Computed values

We ran LDA (VWN) on BaSiN$_2$ in #187 and found that its density of states within about 0.2 eV of the Fermi energy is 0.427 states/eV per atom and its Fermi velocity averaged over the Fermi surface is 5.711 10⁵ m/s.
We ran r2SCAN meta-GGA on TiHfSi$_2$O$_8$ in #71 and found that its volume is 9.6 Å^3/atom.
When AlGaSc$_2$O$_6$ in #187 (pressure: 4 GPa) is calculated with DFT-LDA, the theoretical E$_g$ (direct) is 3.681 eV.
We ran PBE+U on Ta$_2$GdRbO$_7$ in #123 and found that its cell parameter a is 3.892 Å and its cell parameter along the c axis is 11.28 Å.
We ran PET-OMat-S (machine-learned potential) on WMoO5 in I4mm and found that its volume is 18.7 Å^3/atom.
When NbTa$_7$ in #229 is calculated with r2SCAN meta-GGA, the volume is 18.2 Å^3/atom.
We ran SevenNet-l3i5 (machine-learned potential) on zinc-blende ScN in F-43m and found that its volume is 14.7 Å^3/atom. Measurements on ScN (Fm-3m) find a volume of 11.46 Å³/atom (diffraction).
We ran DFT (PBE) on β-Ni$_3$Sb in #225 and found that its density of states within about 0.2 eV of the Fermi energy is 0.687 states/eV per atom and its Fermi velocity averaged over the Fermi surface is 5.035 10⁵ m/s.
When NbZrCaKO$_6$ in #216 is calculated with HSE06 hybrid DFT, the theoretical E$_g$ (direct) is 3.815 eV.
We ran HSE06@PBE on KSe$_3$Cl in #160 and found that its theoretical E$_g$ (direct) is 1.960 eV.
When TiCoRuSi$_6$ in #44 is calculated with DFT (PBEsol) (remark: doubtful: it includes the strain energy of another functional's geometry), the E$_{form}$ is -0.47 eV per atom.
We ran PET-OMat-S (machine-learned potential) on Cd$_2$SSe in #156 (lattice fixed to that of Hg$_2$SSe) and found that its elastic stiffness coefficient c$_{44}$ is 14.89 GPa, its VRH Poisson's ratio is 0.323, its longitudinal wave velocity of the polycrystalline aggregate is 3.630 km s⁻¹, its transverse elastic wave velocity in the polycrystal is 1.858 km s⁻¹ and its elastic-constant Debye temperature T$_D$ is 201.9 K.
When PtCo in #221 is calculated with EAM (force field) (remark: doubtful: the cell is unstable against strain in DFT), the K$_0$ is 233 GPa.
When anatase-type SnO2 in I41/amd is calculated with r2SCAN meta-GGA, the lowest optical phonon frequency at Γ (imaginary shown as negative) is 153.2 1/cm, the mean electronic dielectric constant ε$_∞$ is 3.773 and the long-wavelength index of refraction (isotropic average) is 1.942. Measurements on SnO2 (P42/mnm) find an electronic permittivity of 4.05 (average over crystal directions). Measurements on SnO2 (rutile, P42/mnm) find a refractive index of 2 (approximate).
When Zr$_2$VY in #156 (lattice fixed to that of YHfZr$_2$) is calculated with r2SCAN meta-GGA, the density of states within about 0.4 eV of the Fermi energy is 0.983 states/eV per atom, the spin polarization around the Fermi energy is -1.08 % and the max. atomic spin moment m$_s$ is 1.871 μB.
We ran DFT (PBE) on InBN$_2$ in #160 and found that its effective mass of electrons is 0.15 m₀.